DFT results

Measurements on unstrained CuGaS2 (chalcopyrite, I-42d) find a band gap of 2.5 eV. At the GLLB-SC level, chalcopyrite CuGaS2 in I-42d (-3% uniaxial strain along [110]) shows a theoretical smallest direct gap of 2.240 eV. According to PBEsol, YAuF6 in No. 148 has a density of 4.523 g/cm³ and a mean distance to the nearest neighbour of 2.109 Å. At the PBEsol level, Nb3AlC2N2 in P3m1 shows a bulk modulus of 208 GPa. According to r2SCAN, BaPdO3 in No. 186 (+1.2% strain applied along the [11-20] axis) has a mean transverse strain of -0.250 %. According to PET-MAD-S 1.6 (machine-learned potential), PdPt3S4 in C2/m has a lowest optical phonon at the zone centre (negative if imaginary) of -108.3 cm⁻¹. According to vdW-DF-C09, Hg2SnPbP4 in No. 82 has a lowest optical phonon at the zone centre (negative if imaginary) of 31.59 cm⁻¹. At the PBEsol level, TaAu2Al in No. 194 shows a volume of 17.3 Å³/atom. According to r2SCAN-L, Sc2IrCu in No. 71 has a density of states within about 0.4 eV of the Fermi level of 0.603 states/eV per atom. According to PBEsol, Ag2HgGeSe3Te in No. 8 (at a pressure of 4 GPa) (remark: without LO-TO splitting) has a highest zone-center phonon of 293 cm-1. According to HSE06, TlInF2 in Imma (remark: doubtful: it includes the strain energy of another functional's geometry) has an energy of mixing from TlF and InF in the P4/nmm structure of -3.854 meV/atom. According to HSEsol, InGa3Al3As7 in No. 160 has a theoretical band gap of 1.00 eV. At the SevenNet-l3i5 (machine-learned potential) level, ordered Mg0.5Zn0.5KF3 in No. 225 (remark: without LO-TO splitting) shows a highest zone-center phonon of 493 cm-1. According to LDA (VWN), CaZn2GaSi in No. 107 has a density of states within about 0.2 eV of the Fermi level of 0.207 states/eV per atom. At the SevenNet-l3i5 (machine-learned potential) level, PbHgSeTe in No. 8 shows a volume of 34.3 Å³/atom. At the PBEsol level, MoSi2-type Au2Al (-0.5% equibiaxial strain in (001)) shows a lowest optical phonon at the zone centre (negative if imaginary) of 91.57 cm⁻¹. At the PBEsol level, alpha-Ti in P63/mmc (-2.4% uniaxial strain along [1-100], other dimensions held) shows a mean distance to the nearest neighbour of 2.823 Å, a shortest distance from Ti to its first shell of neighbours of 2.823 Å and a longest distance from Ti to its first shell of neighbours of 2.901 Å. At the PBEsol level, ZrCu2Ge2 in No. 139 shows a volume of 15.1 Å³/atom. At the HSE06 level, Ba2ScBiO6 in No. 148 (remark: doubtful: the cell is unstable against strain in DFT) shows a shear modulus (Hill average) of 88.69 GPa, a Young's modulus (Hill average) of 219.6 GPa, an elastic constant C11 of 257.6 GPa, an elastic constant C12 of 80.60 GPa, an elastic constant C13 of 80.88 GPa and an elastic constant C33 of 257.0 GPa. According to r2SCAN, Cs5CuSb2 in No. 166 has a mean electronic relative permittivity of 6.254 and a long-wavelength refractive index (mean over directions) of 2.501. At the PET-OMat-S (machine-learned potential) level, LuYPd4Al2 in No. 187 shows a volume of 18.7 Å³/atom. According to B1WC, rubidium tribromide in No. 2 has a volume of 42.8 Å³/atom. According to PBEsol, ZrNiCuSi2 in I-4m2 has a volume of 13.7 Å³/atom. When MgCl2 (P-3m1) is measured, a = 3.641, c = 5.927 Å (diffraction). When MgCl2 (hexagonal, R-3m) is measured, the density is 2320 kg/m³, or 2.32 g/cm³ (298 K). At the r2SCAN+D3(BJ) level, β-magnesium chloride shows a lattice constant a of 3.607 Å, a lattice constant c of 5.797 Å, a density of 2.420 g/cm³ and a mean distance to the nearest neighbour of 2.490 Å. At the PET-MAD-S 1.6+D3(BJ) (machine-learned potential) level, Ca3SeC3 in P-6m2 shows a lowest optical phonon at the zone centre (negative if imaginary) of 109.0 cm⁻¹. According to r2SCAN, LaYCu2O6 in No. 155 has a density of 6.758 g/cm³, a mean distance to the nearest neighbour of 2.023 Å, a lattice constant a of 5.455 Å, a lattice constant c of 12.90 Å, a mean distance from La to its 9 nearest neighbours of 2.608 Å and a mean distance from Y to its 9 nearest neighbours of 2.544 Å. Experiment gives In3P2Sb (alloy, F-43m) a highest zone-centre phonon of 295 cm⁻¹ (film, room-temperature Raman scattering). According to PBEsol, In3P2Sb in No. 119 (at a pressure of 3 GPa) (remark: without LO-TO splitting) has a highest zone-center phonon of 318 cm-1. At the r2SCAN level, ordered In0.6Al0.4P0.4Sb0.6 in No. 160 shows a lowest optical phonon at the zone centre (negative if imaginary) of 28.02 cm⁻¹. According to PET-OMAD-S (machine-learned potential), Ca2Co2BSi in No. 71 (remark: without LO-TO splitting) has a highest zone-center phonon of 798 cm-1. According to r2SCAN, AgCuMgSnTe4 in No. 82 has a lowest optical phonon at the zone centre (negative if imaginary) of 37.89 cm⁻¹. According to PET-OMat-S (machine-learned potential), D022 TaNi3 in I4/mmm (-3.6% biaxial strain in the (001) plane) (remark: without LO-TO splitting) has a highest zone-center phonon of 277 cm-1. According to LDA (VWN), SrAg5 in No. 191 has a density of states within about 0.2 eV of the Fermi level of 0.387 states/eV per atom. At the PBEsol level, Ra2SrCaBr8 in C2/m shows a lowest optical phonon at the zone centre (negative if imaginary) of 27.22 cm⁻¹, a mean electronic relative permittivity of 3.462 and a long-wavelength refractive index (mean over directions) of 1.861.